Simulation summary

1. LiNbO3-type lithium tantalate: PET-MAD-S 1.6 (machine-learned potential) shear modulus (Hill average) 89.02 GPa, Young's modulus (Hill average) 216.4 GPa, elastic constant C11 231.4 GPa, elastic constant C12 49.11 GPa, elastic constant C13 80.67 GPa, elastic constant C33 267.3 GPa; vs measured: shear modulus 92.02 GPa (trigonal, 298 K, Hill average of single-crystal elastic constants), Young's modulus 200 GPa (approximate value), C11 233 GPa (296 K, ultrasonic velocities), C12 46.43 GPa (296 K, ultrasonic velocities), C13 80 GPa (single crystal, 298 K, constant field), C33 282.7 GPa (trigonal, single crystal, 293 K, ultrasonic)
2. CrZrHfN3 in P3m1: r²SCAN+rVV10 computed band gap 0.00 eV
3. NaK2Cl3 in I4/mmm, -2% biaxial strain in the (001) plane: PBE strain normal to the (001) plane 0.763 %
4. Al2CuCo in P4/mmm: PBE density of states within about 0.2 eV of the Fermi level 0.504 states/eV per atom, mean Fermi velocity 4.240 10⁵ m/s
5. VWN2 in P3m1: r²SCAN density of states within about 0.2 eV of the Fermi level 0.624 states/eV per atom
6. SnGeSe4, two-dimensional crystal: PBEsol electron affinity 5.52 eV
7. wurtzite gallium(III) arsenide in P63mc: GW (G₀W₀@PBE) computed band gap 0.58 eV; vs measured: GaAs (phase not stated): band gap 1.43 eV (near room temperature)
8. silver aluminium telluride in P-3m1, +3% biaxial strain in the (0001) plane: PBEsol (remark: without LO-TO splitting) top optical phonon 266 cm-1
9. rhombohedral BTO: PBE+SOC volume 13.4 Å³/atom; vs measured: volume 12.84 Å³/atom (diffraction)
10. NbTaP2 in Pc, -0.75% biaxial strain in the (001) plane: PBEsol computed band gap 0.00 eV
11. lonsdaleite silicon: PBEsol elastic constant C33 210.5 GPa, elastic constant C44 46.87 GPa, Poisson's ratio (Hill average) 0.237, Vickers hardness (empirical estimate) 9.035 GPa, longitudinal speed of sound in a polycrystal 8.636 km/s, transverse speed of sound in a polycrystal 5.070 km/s; vs measured: Si (Fd-3m): Poisson's ratio 0.279, microindentation hardness 1150 kgf/mm², or 11.28 GPa, longitudinal speed of sound 9 km/s (293 K), transverse speed of sound 5.41 km/s
12. CaB2SnO6 in R-3, at 3 GPa: HSE06@PBE computed smallest direct gap 6.318 eV